DFT results

Q: What does DFT-LDA give for an antimony-on-tellurium substitution in Cu<sub>2</sub>CdSiS<sub>2</sub>Te<sub>2</sub> (space group C2, No. 5) (site fraction 1/8)?
A: The computed largest energy gap near the Fermi level is 0.367 eV and the computed HOMO-LUMO energy gap ΔE<sub>HL</sub> is 0.000 eV.

Q: What does r2SCAN meta-GGA give for a germanium-on-phosphorus substitution (site 4 of 4) in GaAl<sub>5</sub>P<sub>4</sub>As<sub>2</sub> (space group Cm, No. 8) (site fraction 1/12)?
A: The computed largest energy gap near the Fermi level is 1.556 eV and the computed HOMO-LUMO energy gap ΔE<sub>HL</sub> is 0.000 eV.

Task: estimate the HSE06+D3(BJ) result for an oxygen-on-fluorine substitution in PtS<sub>4</sub>F (space group P-1, No. 2) (site fraction 1/4) (remark: doubtful: a missing or small moment may come from starting with too little spin, or none).
Answer: computed largest energy gap near the Fermi level 0.719 eV, computed HOMO-LUMO energy gap ΔE<sub>HL</sub> 0.000 eV, total spin moment per cell 0.000 μ_B and largest local magnetic moment (spin contribution) 0.000 μ_B

Task: estimate the HSE12s result for Cd<sub>4</sub>S<sub>3</sub>Se (space group R3m, No. 160).
Answer: computed largest energy gap near the Fermi level 1.715 eV and computed HOMO-LUMO energy gap ΔE<sub>HL</sub> 1.715 eV

Q: What does SCAN0 give for a neutral mercury-on-zinc antisite defect (site 4 of 5) in Hg<sub>3</sub>Zn<sub>5</sub>S<sub>4</sub>Se<sub>4</sub> (space group Pm, No. 6) (supercell size: 32 atoms)?
A: The computed largest energy gap near the Fermi level is 2.049 eV and the computed HOMO-LUMO energy gap ΔE<sub>HL</sub> is 2.049 eV.

Task: estimate the HSE06 hybrid DFT result for a neutral vacancy on the sulfur sublattice (next to 1 Ag, 2 In and 1 Mg) in Mg<sub>2</sub>AgInS<sub>4</sub> (space group Cm, No. 8) (supercell size: 32 atoms).
Answer: computed largest energy gap near the Fermi level 1.164 eV and computed HOMO-LUMO energy gap ΔE<sub>HL</sub> 1.164 eV

Task: estimate the r2SCAN meta-GGA result for Al<sub>6</sub>P<sub>2</sub>AsSb<sub>3</sub> (space group P3m1, No. 156).
Answer: computed largest energy gap near the Fermi level 0.620 eV and computed HOMO-LUMO energy gap ΔE<sub>HL</sub> 0.620 eV

Q: What does HSE06 hybrid DFT give for Ge substituting for Se (site 1 of 3) in Ag3PSe4 (space group Pmn21) (1 in 16)?
A: The computed largest energy gap near the Fermi level is 1.216 eV and the computed HOMO-LUMO energy gap ΔE<sub>HL</sub> is 1.216 eV.

Q: What does HSE06+D3(BJ) give for HfSnS<sub>4</sub> (space group P-3m1, No. 164)?
A: The computed largest energy gap near the Fermi level is 1.960 eV and the computed HOMO-LUMO energy gap ΔE<sub>HL</sub> is 1.960 eV.

Task: estimate the HSE06 hybrid DFT result for a lead-on-sodium substitution (site 1 of 2) in Na<sub>4</sub>TlI<sub>5</sub> (space group Immm, No. 71) (site fraction 1/12).
Answer: computed largest energy gap near the Fermi level 2.469 eV, computed HOMO-LUMO energy gap ΔE<sub>HL</sub> 0.721 eV, total spin moment per cell 1 μ_B and largest local magnetic moment (spin contribution) 0.436 μ_B

Q: What does HSE06 hybrid DFT give for Ge substituting for Nb in KNbO3 (space group Amm2) (1 in 8) (remark: doubtful: the run may have ended in a false, metastable or unconverged electronic or spin state)?
A: The computed largest energy gap near the Fermi level is 2.958 eV and the computed HOMO-LUMO energy gap ΔE<sub>HL</sub> is 0.000 eV.

Task: estimate the HSE06 hybrid DFT result for a bismuth-on-cadmium substitution (site 5 of 6) in MgCd<sub>6</sub>Se<sub>3</sub>Te<sub>4</sub> (space group R3m, No. 160) (site fraction 1/18).
Answer: computed largest energy gap near the Fermi level 0.494 eV, computed HOMO-LUMO energy gap ΔE<sub>HL</sub> 0.391 eV, total spin moment per cell 1 μ_B and largest local magnetic moment (spin contribution) 0.392 μ_B

Q: What does DD-r2SCANH give for Ag2CO3 (space group P-6)?
A: The computed largest energy gap near the Fermi level is 2.874 eV and the computed HOMO-LUMO energy gap ΔE<sub>HL</sub> is 2.874 eV.
Experimentally, Ag2CO3 (P21/m) has an optical gap of 2.36 eV (from a Tauc plot for an indirect gap, at an unstated temperature, by diffuse reflectance, on a powder).

Q: What does B1WC give for a palladium-on-molybdenum substitution in scheelite-type CaMoO<sub>4</sub> (space group I4<sub>1</sub>/a, No. 88) (site fraction 1/4) (remark: doubtful)?
A: The computed largest energy gap near the Fermi level is 2.135 eV.
In experiments on undoped CaMoO4 (tetragonal scheelite, I41/a), the band gap is 4.5 eV (single crystal, optical absorption).

Q: What does HSEsol give for a neutral vacancy on the cobalt sublattice in a sheet of AgCoCl<sub>3</sub> (supercell size: 20 atoms) (remark: not the ground state)?
A: The computed largest energy gap near the Fermi level is 2.304 eV, the computed HOMO-LUMO energy gap ΔE<sub>HL</sub> is 0.314 eV, the total spin moment per cell is 11 μ_B and the largest local magnetic moment (spin contribution) is 2.735 μ_B.

Q: What does HSE06 hybrid DFT give for a gallium-on-silicon substitution in Sr<sub>3</sub>SiO<sub>5</sub> (space group P4/ncc, No. 130) (site fraction 1/4) (remark: doubtful: the run may have ended in a false, metastable or unconverged electronic or spin state)?
A: The computed largest energy gap near the Fermi level is 5.040 eV, the computed HOMO-LUMO energy gap ΔE<sub>HL</sub> is 0.000 eV and the largest local magnetic moment (spin contribution) is 0.260 μ_B.

Q: What does r2SCAN+rVV10 give for cubic CaSiO<sub>3</sub> perovskite?
A: The computed largest energy gap near the Fermi level is 4.972 eV and the computed HOMO-LUMO energy gap ΔE<sub>HL</sub> is 4.972 eV.

Q: What does HSE06 hybrid DFT give for a neutral vacancy on the selenium sublattice (site 1 of 3) in a sheet of Hf<sub>2</sub>Pt<sub>3</sub>S<sub>7</sub>Se<sub>3</sub> (supercell size: 30 atoms) (remark: doubtful)?
A: The computed largest energy gap near the Fermi level is 1.203 eV.

Task: estimate the r2SCAN meta-GGA result for CsK4CuO2Se (space group P4/mmm).
Answer: computed largest energy gap near the Fermi level 1.438 eV and computed HOMO-LUMO energy gap ΔE<sub>HL</sub> 1.438 eV

Task: estimate the r2SCAN meta-GGA result for a carbon-on-nitrogen substitution in Ca<sub>2</sub>BeN<sub>2</sub> (space group I4/mmm, No. 139) (site fraction 1/10).
Answer: computed largest energy gap near the Fermi level 0.941 eV and computed HOMO-LUMO energy gap ΔE<sub>HL</sub> 0.000 eV

Q: What does r2SCAN+D3(BJ) give for an arsenic-on-tellurium substitution (next to 2 Ga and 1 In) in In<sub>4</sub>Ga<sub>2</sub>Te<sub>3</sub>Se<sub>3</sub> (space group Cm, No. 8) (site fraction 1/9)?
A: The computed largest energy gap near the Fermi level is 0.520 eV and the computed HOMO-LUMO energy gap ΔE<sub>HL</sub> is 0.000 eV.

Task: estimate the r2SCAN+rVV10 result for epsilon-InSe.
Answer: computed largest energy gap near the Fermi level 0.802 eV and computed HOMO-LUMO energy gap ΔE<sub>HL</sub> 0.802 eV
Measurements on it find a band gap of 1.31 eV (4 K, near-band-edge photoluminescence peak).

Task: estimate the HSE06 hybrid DFT result for a neutral Te vacancy (site 1 of 4) in Hg3Zn5S4Te4 (space group Pm) (32-atom cell).
Answer: computed largest energy gap near the Fermi level 0.503 eV and computed HOMO-LUMO energy gap ΔE<sub>HL</sub> 0.503 eV

Task: estimate the r2SCAN+SOC result for FrK2F3 (space group P-3m1).
Answer: computed largest energy gap near the Fermi level 5.922 eV and computed HOMO-LUMO energy gap ΔE<sub>HL</sub> 5.922 eV